Crystal, Symmetry, Case, Method, Remark, Result, experiment
CuPN2, I-42d, "Se substituting for N, 1 in 20", HSE06, -, computed widest gap near the Fermi level 1.183 eV; computed gap between filled and empty levels 1.183 eV; net spin moment of the cell 1 μB; largest spin moment on one atom 0.210 μB, -
CsKNa2Te2, C2/m, "Hg substituting for Na, 1 in 8", HSE06, -, computed widest gap near the Fermi level 1.114 eV; computed gap between filled and empty levels 0.000 eV, -
AlN, F-43m, -, r2SCAN+rVV10, -, computed widest gap near the Fermi level 3.901 eV; computed gap between filled and empty levels 3.901 eV, "band gap = 5.34 eV (zinc blende, indirect)"
zinc-blende CdS, -, "Pt_Cd defect, 1 in 16", HSE06, -, computed widest gap near the Fermi level 0.523 eV; computed gap between filled and empty levels 0.310 eV; net spin moment of the cell 2 μB; largest spin moment on one atom 1.040 μB, "undoped CdS (sphalerite, F-43m): band gap = 2.42 eV (298 K)"
tetragonal AgInS₂, -, -, RS-DDH, -, computed widest gap near the Fermi level 1.497 eV; computed gap between filled and empty levels 1.497 eV, "band gap = 1.87 eV (chalcopyrite, 300 K)"
chalcopyrite CdSnP₂, -, -, HSE06, -, computed widest gap near the Fermi level 1.153 eV; computed gap between filled and empty levels 1.153 eV, band gap = 1.2 eV
TiSn₃S₂Se₆, -, "Te_S defect (next to 2 Sn and 1 Ti) in a sheet, 12.5% Te", HSE06, -, computed widest gap near the Fermi level 0.746 eV; computed gap between filled and empty levels 0.746 eV, -
CsBr₃, "R-3m, no. 166", "Se_Br defect (2-fold site), 1 in 24", PBEsol+D3, -, computed widest gap near the Fermi level 0.880 eV; computed gap between filled and empty levels 0.000 eV, -
Cd₄MnSe₄Te, "I-4, no. 82", -, r2SCAN, -, computed widest gap near the Fermi level 0.919 eV; computed gap between filled and empty levels 0.919 eV, -
Cs₄RuO₄, "I4/m, no. 87", -, r2SCAN, not the ground state, computed widest gap near the Fermi level 0.649 eV; computed gap between filled and empty levels 0.649 eV, -
Zn₆S₃Se₂Te, "P3m1, no. 156", "V_Zn⁰ defect (site 6 of 6), 36-atom cell", HSE06, -, computed widest gap near the Fermi level 1.898 eV; computed gap between filled and empty levels 0.000 eV, -
NaIn2GaI4, P2/m, -, WC, -, computed widest gap near the Fermi level 1.079 eV; computed gap between filled and empty levels 1.079 eV, -
B₄PAsSb₂, "I-42m, no. 121", "Bi_Sb defect, 1 in 8", r2SCAN, -, computed widest gap near the Fermi level 0.763 eV; computed gap between filled and empty levels 0.763 eV, -
AuAgF₅, "C2/c, no. 15", -, HSE06+D3(BJ), -, computed widest gap near the Fermi level 1.970 eV; computed gap between filled and empty levels 0.000 eV, -
CuAu-ordered CuAlS₂, -, "O_S defect, 1 in 32", HSE06, -, computed widest gap near the Fermi level 2.689 eV; computed gap between filled and empty levels 2.689 eV, "undoped CuAlS2 (I-42d): band gap = 3.49 eV (300 K, optical)"
Cd₃SeTe₂, "Cm, no. 8", "As_Te defect (site 3 of 4), 1 in 12", PBEsol, -, computed widest gap near the Fermi level 0.416 eV; computed gap between filled and empty levels 0.000 eV, -
Ca₃V₂O₈, "C2/m, no. 12", "Sn_Ca defect (site 2 of 2), 1 in 12", HSE06, -, computed widest gap near the Fermi level 4.144 eV; computed gap between filled and empty levels 4.144 eV, "undoped Ca3V2O8 (R3c): optical gap = 3.5 eV (fundamental absorption boundary, optical absorption)"
Sr₂PdTeO₆, "C2/m, no. 12", -, HSE06, -, computed widest gap near the Fermi level 3.237 eV; computed gap between filled and empty levels 3.237 eV, -
Sr₂FeNbO₆, "Fm-3m, no. 225", "Zn_Fe defect, 1 in 4", r2SCAN+rVV10, not the ground state, computed widest gap near the Fermi level 0.516 eV; computed gap between filled and empty levels 0.000 eV, "undoped Sr2FeNbO6 (cubic double perovskite, Fm-3m): band gap = 2.06 eV"
CaB₂GeO₆, "R-3, no. 148", "Pb_Ge defect, 1 in 4", HSE06, -, computed widest gap near the Fermi level 4.840 eV; computed gap between filled and empty levels 4.840 eV, -
half-Heusler TiPtGe, -, "Na_Pt defect, 1 in 8", PBEsol, -, computed widest gap near the Fermi level 0.646 eV; computed gap between filled and empty levels 0.000 eV, -
BaMgF₄, "Cmcm, no. 63", -, PBEsol+D3(BJ), -, computed widest gap near the Fermi level 6.850 eV; computed gap between filled and empty levels 6.850 eV, BaMgF4 (Cmc21): optical gap = 9.5 eV (absorption onset from transmission and excitation spectra)
CdZn₄S₄Se, "I-4m2, no. 119", "P_Se defect, 1 in 5", r2SCAN, -, computed widest gap near the Fermi level 1.942 eV; computed gap between filled and empty levels 0.000 eV, -
Ba₂CuWO₆, "I4/mmm, no. 139", "Cl_O defect (5-fold site), 1 in 24", PBE0, doubtful, computed widest gap near the Fermi level 1.711 eV, -